Crystal  Space group  Case  Theory  Remark  Result  experiment
In4As3S  I-42m  (114) surface  r2SCAN+rVV10  -  γ_surf 0.48 J/m2  -
orthorhombic La3NiGa10  #71  spin-orbit: if heavy  r2SCAN with the coupling to phonons  -  r2SCAN electronic specific heat coefficient γ, including any spin-orbit correction 13.32 mJ/(mol K²)  -
hexagonal CaAu2In  #194  -  r2SCAN  -  charge-current spin polarization P_j (majority spin positive) 0.00 %; smallest principal value of the plasma frequency tensor 4.46 eV; largest principal plasma frequency 6.13 eV; ρλ 14.0 10⁻¹⁶ Ω m²; ρ × λ (best axis) 12.1 10⁻¹⁶ Ω m²; ρλ along the worst axis 20.5 10⁻¹⁶ Ω m²  -
C40 tantalum digermanide  -  -  PBEsol  -  atomic volume 15.8 Å³/atom  volume = 15.79 Å³/atom (diffraction)
RuIr3  I4/mmm  (112) surface  r2SCAN  -  workfunction 5.40 eV  -
ilmenite-type magnesium metastannate  #148  -  a photodiode's simulation (drift-diffusion, with HSE06's gap and AMSET on r2SCAN's bands)  -  photodiode 3 dB bandwidth 20.99 GHz; η × f_3dB 20.99 GHz; J_sat 2534.8 A/cm²; quantum efficiency at a wavelength of 213 nm 100 %  -
tetragonal CuZn2AlTe4  #82  carriers: electrons  full matrix elements in PBEsol, on HSE06's bands  not converged  full-matrix-element electron mobility 1300 cm2/V·s  -
tetragonal MgCdSn2P4  #82  -  Boltzmann equation in r2SCAN  -  wave-like tunneling fraction of the lattice thermal conductivity at 300 K from the Boltzmann transport equation with r2SCAN 0.32 %; lattice thermal conductivity anisotropy ratio κ_max/κ_min at 300 K (BTE, r2SCAN) 1.02; 300 K lattice thermal conductivity (LTC) in the lowest-κ direction from r2SCAN Boltzmann transport calculations 15.22 W/mK; mean relative spectral width of the phonon modes at 300 K from Boltzmann transport theory at the r²SCAN level 0.59 %; isotropic average of the lattice thermal conductivity tensor at 300 K (Boltzmann transport, r2SCAN meta-GGA) 15.33 W/mK; direction-averaged κ_L (r2SCAN, 300 K, 20 nm grains) 2.1 W/mK  -
AgMgInTe3  Cm  -  r2SCAN  -  electronic dielectric permittivity ε_el (r2SCAN meta-GGA) 7.56  -
orthorhombic LiY2Al2O5S2  #71  -  r2SCAN  -  computed bandgap energy 0.00 eV  -
orthorhombic In2AlN3  #36  -  HSEsol  -  computed direct band gap 2.14 eV; computed band gap with SOC 2.14 eV; crystallographic density D_x 6.24 g/cm³; energy above the convex hull of competing phases 10 meV/atom  -
(10-1)-oriented monoclinic Ta3C2O surface  #12  -  r2SCAN  -  workfunction 4.07 eV  -
rhombohedral Cd5Te4S  #160  -  r2SCAN  -  bulk modulus K 43 GPa  -
(110)-oriented orthorhombic MgFeGaO4 surface  #74  -  r2SCAN  -  γ_surf 1.27 J/m2  -
Cs2SnF6  P-3m1  -  strained cells' levels (r2SCAN, without spin-orbit coupling)  -  deformation potential E_def of the valence band 1.0 eV  -
orthorhombic ScTiN  #26  -  r2SCAN  -  crystallographic density D_x 4.19 g/cm³; energy above the convex hull of competing phases 178 meV/atom; cohesive energy E_c 5.79 eV per atom; total DOS at the Fermi energy 0.26 per eV per atom  -